Simulation summary

At the DFT (r2SCAN) level, TaNbS3 in P6322 shows a maximum local moment m_max of 1.12 μ_B, a volume magnetization μ_0M of 0.00 T and a FM stabilisation energy against the most favourable competing order of -18 meV per magnetic atom. At the DFT (r2SCAN) level, barium ruthenate in Pmn2_1 shows a maximum local moment m_max of 0.69 μ_B, a volume magnetization μ_0M of 0.00 T and a FM stabilisation energy against the most favourable competing order of -29 meV per magnetic atom. Experiment gives BaRuO3 (3C cubic perovskite, Pm-3m) a saturation moment per atom of 0.16 μB. According to DFT (r2SCAN), YFe5Ge in P4/nmm (remark: the magnetic order is undecided) has a maximum local moment m_max of 2.86 μ_B, a volume magnetization μ_0M of 1.47 T, an abs((N_↑ − N_↓)/(N_↑ + N_↓)) at E_F of 47 % and a FM stabilisation energy against the most favourable competing order of 0.0 meV per magnetic atom. According to DFT (r2SCAN), AgZnMn4Se8 in F-43m has a maximum local moment m_max of 3.86 μ_B, a volume magnetization μ_0M of 0.57 T, an abs((N_↑ − N_↓)/(N_↑ + N_↓)) at E_F of 100 % and a FM stabilisation energy against the most favourable competing order of 64 meV per magnetic atom. At the DFT (r2SCAN) level, Fe7GaAl4 in P-3m1 shows a maximum local moment m_max of 2.63 μ_B, a volume magnetization μ_0M of 1.29 T, an abs((N_↑ − N_↓)/(N_↑ + N_↓)) at E_F of 52 % and a FM stabilisation energy against the most favourable competing order of 23 meV per magnetic atom. At the DFT (r2SCAN) level, FeIrO4 in Cmmm shows a maximum local moment m_max of 3.72 μ_B, a volume magnetization μ_0M of 0.58 T, an abs((N_↑ − N_↓)/(N_↑ + N_↓)) at E_F of 29 % and a FM stabilisation energy against the most favourable competing order of 5 meV per magnetic atom. According to r2SCAN+U, GdFe15InSi15O48 in P1 (remark: the magnetic order is undecided) has a maximum local moment m_max of 6.80 μ_B, a volume magnetization μ_0M of 0.06 T and a FM stabilisation energy against the most favourable competing order of -1 meV per magnetic atom. According to DFT (r2SCAN), La2CuSiI in P6_3/mmc (remark: the magnetic order is undecided) has a maximum local moment m_max of 0.20 μ_B, a volume magnetization μ_0M of 0.00 T, an abs((N_↑ − N_↓)/(N_↑ + N_↓)) at E_F of 0.00 % and a FM stabilisation energy against the most favourable competing order of -4 meV per magnetic atom. At the hybrid DFT (HSE06) level, Gd7AlNbV7O32 in Cm (remark: the magnetic order is undecided) shows a maximum local moment m_max of 6.88 μ_B, a volume magnetization μ_0M of 0.13 T and a FM stabilisation energy against the most favourable competing order of -1 meV per magnetic atom. According to DFT (r2SCAN), MnPd5Cd2 in C2/m has a maximum local moment m_max of 4.21 μ_B, a volume magnetization μ_0M of 0.42 T, an abs((N_↑ − N_↓)/(N_↑ + N_↓)) at E_F of 4 % and a FM stabilisation energy against the most favourable competing order of 16 meV per magnetic atom. According to DFT (r2SCAN), Hf9AlSi4 in Fmmm (remark: the magnetic order is undecided) has a maximum local moment m_max of 0.13 μ_B, a volume magnetization μ_0M of 0.01 T, an abs((N_↑ − N_↓)/(N_↑ + N_↓)) at E_F of 4 % and a FM stabilisation energy against the most favourable competing order of 12 meV per magnetic atom. According to DFT (r2SCAN), Mn2Ir3PdAu in Cmmm has a maximum local moment m_max of 3.90 μ_B, a volume magnetization μ_0M of 0.00 T, an abs((N_↑ − N_↓)/(N_↑ + N_↓)) at E_F of 0.00 % and a FM stabilisation energy against the most favourable competing order of -184 meV per magnetic atom. According to r2SCAN+rVV10, GdSnI8O23Cl in P1 (remark: the magnetic order is undecided) has a maximum local moment m_max of 6.84 μ_B, a volume magnetization μ_0M of 0.15 T and a FM stabilisation energy against the most favourable competing order of 0.0 meV per magnetic atom. At the DFT (r2SCAN) level, Mn4GeAs in P4mm shows a maximum local moment m_max of 3.90 μ_B, a volume magnetization μ_0M of 0.00 T, an abs((N_↑ − N_↓)/(N_↑ + N_↓)) at E_F of 0.00 % and a FM stabilisation energy against the most favourable competing order of -75 meV per magnetic atom. At the DFT (r2SCAN) level, Mn2GeO6 in P4_2/mnm shows a maximum local moment m_max of 2.43 μ_B, a volume magnetization μ_0M of 0.00 T and a FM stabilisation energy against the most favourable competing order of -36 meV per magnetic atom. According to DFT (r2SCAN), CoRuAu in P3m1 (remark: the magnetic order is undecided) has a maximum local moment m_max of 2.06 μ_B, a volume magnetization μ_0M of 0.51 T, an abs((N_↑ − N_↓)/(N_↑ + N_↓)) at E_F of 24 % and a FM stabilisation energy against the most favourable competing order of 0.0 meV per magnetic atom. At the r2SCAN+rVV10 level, ScTiSb in P-62m shows a maximum local moment m_max of 1.02 μ_B, a volume magnetization μ_0M of 0.00 T, an abs((N_↑ − N_↓)/(N_↑ + N_↓)) at E_F of 0.00 % and a FM stabilisation energy against the most favourable competing order of -37 meV per magnetic atom. At the DFT (r2SCAN) level, Ni4RuAlTe2 in I4/mmm (remark: the magnetic order is undecided) shows a maximum local moment m_max of 1.05 μ_B, a volume magnetization μ_0M of 0.00 T, an abs((N_↑ − N_↓)/(N_↑ + N_↓)) at E_F of 0.00 % and a FM stabilisation energy against the most favourable competing order of -2 meV per magnetic atom. According to DFT (r2SCAN), Fe15Co12Cu2Ga3 in P4/mmm has a maximum local moment m_max of 3.07 μ_B, a volume magnetization μ_0M of 1.95 T, an abs((N_↑ − N_↓)/(N_↑ + N_↓)) at E_F of 4 % and a FM stabilisation energy against the most favourable competing order of 9 meV per magnetic atom. At the r2SCAN+U level, nickel gallate in P2_1/m shows a maximum local moment m_max of 1.66 μ_B, a volume magnetization μ_0M of 0.00 T and a FM stabilisation energy against the most favourable competing order of -73 meV per magnetic atom. According to DFT (r2SCAN), Sc3HfC2 in P-3m1 (remark: the magnetic order is undecided) has a maximum local moment m_max of 0.53 μ_B, a volume magnetization μ_0M of 0.11 T, an abs((N_↑ − N_↓)/(N_↑ + N_↓)) at E_F of 3 % and a FM stabilisation energy against the most favourable competing order of 0.0 meV per magnetic atom. At the DFT (r2SCAN) level, V6WO14 in P4_2/mnm (remark: the magnetic order is undecided) shows a maximum local moment m_max of 1.21 μ_B, a volume magnetization μ_0M of 0.44 T, an abs((N_↑ − N_↓)/(N_↑ + N_↓)) at E_F of 100 % and a FM stabilisation energy against the most favourable competing order of 3 meV per magnetic atom. According to DFT (r2SCAN), MnAg3Sn4 in P-3m1 has a maximum local moment m_max of 3.84 μ_B, a volume magnetization μ_0M of 0.24 T, an abs((N_↑ − N_↓)/(N_↑ + N_↓)) at E_F of 5 % and a FM stabilisation energy against the most favourable competing order of 7 meV per magnetic atom. According to r2SCAN+U, Al2VO4 in Pnma has a maximum local moment m_max of 2.26 μ_B, a volume magnetization μ_0M of 0.00 T and a FM stabilisation energy against the most favourable competing order of -3 meV per magnetic atom.